Computed values

crystal; space group; system; functional; remark; cell volume per atom [Å3/atom]; lab value
CoNiSi2; P2_1; -; PET-OMat-S (machine-learned potential); -; 11; -
TaVW2; Fm-3m; -; vdW-DF2; -; 17; -
Hf2Zr3Se4Te6; Cm; -4.5% uniaxial strain parallel to [100]; r2SCAN+D3(BJ); -; 28; -
Ta4Ir; I4/m; -; DFT-PBEsol; -; 17; -
BaPdRhGe2; C2; -; DFT-r2SCAN; -; 22; -
C4H12Br4FeP; F-43m; 1 GPa; r2SCAN+D3(BJ); -; 14; -
HfSiO4; I41/amd; -0.5% biaxial strain in the (001) plane; r2SCAN-L; -; 11; unstrained HfSiO4 (I41/amd): volume = 10.73 Å³/atom (diffraction)
Zr4Au; C2/m; -; DFT-PBEsol; -; 21; -
CrB-type ScSi; -; (100) biaxial strain, ε = +2%; DFT-PBEsol; -; 18; -
ordered Cs0.5Na0.5Br; P4/nmm; (001) biaxial strain, ε = +0.75%; DFT-r2SCAN; doubtful: the cell isn't fully relaxed; 39; -
TiZnAl; P6_3/mmc; -; DFT-PBEsol; -; 15; -
Zn4HfGeO8; C2/m; -; DFT-r2SCAN; -; 11; -
CaInSn; P6_3/mmc; -; DFT-PBEsol; -; 26; -
C6H2B2Cl2Te4; P-1; at 2 GPa; rVV10; -; 18; -
TaCoNiAl; F-43m; -; DFT-HSE06; doubtful: a missing or small moment may come from starting with too little spin, or none; 13; -
BaAl2ZrO6; P2_1/c; (001) biaxial strain, ε = +1.2%; DFT-r2SCAN; -; 14; -
Mg2SnZnO4; P2/m; at 4 GPa; TM; -; 11; -
cubic Hf3N4; I-43d; (110) biaxial strain, ε = +1.5%; rMS-RPBEl; -; 11; unstrained Hf3N4 (I-43d): volume = 10.75 Å³/atom (diffraction)
CsSbN2; Fd-3m; 2 GPa; DFT-PBEsol; -; 22; -
NbMoS4; R3m; 1.5 GPa; GFN1-xTB (tight binding); doubtful: it relaxed to a cell whose proportions differ from the given one's by over 8%; 16; -
H4PbAsCl3; R3; -; DFT (LDA); -; 19; -
ZrSnSSe3; Cm; (100) biaxial strain, ε = +1.6%; HSE06+D3(BJ); -; 24; -
CaYPd2Sn2; P-3m1; -; rev-vdW-DF2; -; 23; -
InAlWO6; P-31c; -; MACE-MPA-0+D3(BJ) (machine-learned potential); -; 11; -
In3Al2Ga2N2As5; Cm; -; PET-OMat-S (machine-learned potential); -; 22; -
Zr4Li; C2/m; -; DFT-r2SCAN; -; 22; -
Bi2InO4F; C2/m; (001) biaxial strain, ε = -0.8%; PBEsol+D3(BJ); -; 14; -
TbYIn2Al4; P4/mmm; -; MACE-MPA-0 (machine-learned potential); -; 21; -
B2SbAs; Cm; +1% uniaxial strain parallel to [100]; DFT-r2SCAN; -; 16; -
NiAs-type AlAs; P6_3/mmc; (0001) biaxial strain, ε = +1%; CHGNet 0.3.0 (machine-learned potential); -; 19; unstrained AlAs (F-43m): volume = 22.67 Å³/atom (diffraction)
r-BN; R3m; -; BEEF-vdW; doubtful: it relaxed to a cell whose proportions differ from the given one's by over 8%; 10; BN (F-43m): volume = 5.91 Å³/atom (diffraction)
Ba2SrSn2O7; I4/mmm; 15 GPa; rigid-ion Morse (force field); -; 14; -